DFT results

We ran PET-OMat-S (machine-learned potential) on LuTaP2Cl2 (R-3m) (remark: without LO-TO splitting) and found that its maximum zone-center phonon frequency (no LO-TO splitting) is 347 cm⁻¹.
We ran HSE06@PBE on tetragonal cadmium diphosphide and found that its calculated bandgap energy is 2.16 eV. Measurements on it find a band gap of 2.06 eV (single crystal, 300 K).
When HfZr3Se8 (Amm2) is calculated with PBEsol (remark: doubtful: the gap is so narrow that the bands may be inverted), the hole conductivity effective mass (directional harmonic mean) is 0.242 mₑ.
We ran PBEsol on an atomically thin sheet of GeBi2Te4 and found that its unit-cell parameter a is 4.288 Å, its mean distance to the closest neighbouring atom is 3.002 Å and its thickness t measured between outermost atomic centres is 10.93 Å.